We ran PBEsol+D3(BJ) on a Ge atom occupying an In lattice site in trigonal InGaPAs (P3m1, #156) (1 in 9) (remark: doubtful: it includes the strain energy of another functional's geometry) and found that its substitution energy is 0.86 eV.
When a 2D form of MoSSe is calculated with PBEsol, the hole mass (harmonic mean over directions) is 0.614 m_e.
We ran PW91 on the (10-10) surface of In5GaP6 (P31m) (12.5 Å film) and found that its electron affinity is 4.08 eV.
When monoclinic InGaS3 (Cm, #8) is calculated with PET-OMAD-S (machine-learned potential), the shear modulus (Hill average) is 24.09 GPa, the Young's modulus (Hill average) is 63.47 GPa, the Poisson's ratio (Hill average) is 0.317, the longitudinal speed of sound in a polycrystal is 4.506 km/s, the transverse speed of sound in a polycrystal is 2.331 km/s and the elastic Debye temperature is 281.5 K.
When a sheet of BiSbSTe2 (R3m) (2 layers) is calculated with PBE+D3(BJ), the mean distance to the nearest neighbour is 2.962 Å, the height between the outermost atoms is 16.71 Å and the mean spacing of the layers is 9.768 Å.
When a neutral Se-site vacancy (site 2 of 3) in monoclinic W4S5Se3 (Cm, #8) (24-atom cell, from the pure elements) is calculated with r2SCAN+D3(BJ), the formation energy is 3.14 eV.
When a neutral N-site vacancy (next to 3 Ge) in rhombohedral Zr3Ge3N8 (R3, #146) (28-atom cell) is calculated with LDA (remark: doubtful: the moment doesn't fit the electron count, so bands are partly filled on this k-mesh), the net spin moment of the cell is 0.760 μB and the largest spin moment on one atom is 0.126 μB.
When monoclinic SnSiGe2O8 (P2, #3) is calculated with PBE+D3, the calculated band gap is 1.57 eV.
We ran LDA on a Ru atom occupying an Al lattice site in B2 cobalt aluminide (1 in 16) and found that its density of states within about 0.4 eV of the Fermi level is 0.659 states/eV per atom, its spin polarisation near the Fermi level is 2.98 %, its net spin moment of the cell is 3.481 μB and its largest spin moment on one atom is 0.993 μB.
We ran PBE+D3(BJ) on a 2D form of trigonal InGaSe2 (P-3m1, #164) (2 layers) and found that its electron affinity is 4.41 eV.
We ran PBE0@PBE on a 2D form of orthorhombic SnGeSeTe (Pmc2_1, #26) (2 layers) and found that its calculated smallest direct gap is 1.966 eV.
We ran HSE06 on InBGaAl2P5 (R3m) (remark: doubtful: it includes the strain energy of another functional's geometry) and found that its energy of mixing from In2GaAl2P5 and B2GaAl2P5 in the R3m structure is 64.72 meV/atom.
When the (11-20) face of trigonal TiMoC (P3m1, #156) (7.5 Å film) is calculated with SevenNet-0 (machine-learned potential), the surface energy is 2.59 J/m².
When a (0001)-cut slab of Lu2O3 (lutetium oxide) (about 12 Å thick) is calculated with PBE (remark: doubtful), the calculated smallest direct gap is 3.973 eV.
When the (100) face of orthorhombic Cs2S3 (dicesium trisulfide) (Cmc2_1, #36) (11.4 Å film) is calculated with HSE06@PBE, the calculated smallest direct gap is 2.501 eV.
When monoclinic ScGa2Al3N6 (C2/m, #12) is calculated with PBE (remark: doubtful), the mean electron effective mass is 0.64 electron masses.
We ran BLYP on Sc2InAl3N6 (P31m) (remark: doubtful: it includes the strain energy of another functional's geometry) and found that its energy of mixing from InAlN2 and ScAlN2 in the P3m1 structure is -1.738 meV/atom.
When a neutral N vacancy (site 4 of 4) in GeSi2N4 (P21/m) (28-atom cell) is calculated with LDA (remark: doubtful), the net spin moment of the cell is 0.001 μB and the largest spin moment on one atom is 0.000 μB.
When the (11-20) face of trigonal MgZn3O4 (P3m1, #156) (8.1 Å film) is calculated with MACE-MPA-0+D3(BJ) (machine-learned potential), the surface energy is 1.37 J/m².
We ran PBEsol+D3(BJ) on the (11-20) face of trigonal MgZnSSe (P3m1, #156) (10.1 Å film) and found that its ionization potential is 6.08 eV.
We ran PET-MAD-S 1.6+D3(BJ) (machine-learned potential) on NaCl-type strontium oxide and found that its volume is 17.0 Å³ per atom. As measured, it has a volume of 17.18 Å³/atom (diffraction).
We ran PBE+D3(BJ) on a neutral Ga-site vacancy (site 3 of 4) in trigonal Ga2TeSe (P3m1, #156) (32-atom cell) and found that its calculated gap between filled and empty levels is 0.000 eV.
When a 2D form of orthorhombic WMoS4 (Pmma, #51) (3 layers) is calculated with SevenNet-0+D3(BJ) (machine-learned potential), the cleavage energy is 0.54 J/m².
When the (100) surface of In2Al3P4As (Imm2) (8.0 Å film) is calculated with PET-OMat-S (machine-learned potential), the surface energy is 0.70 J/m².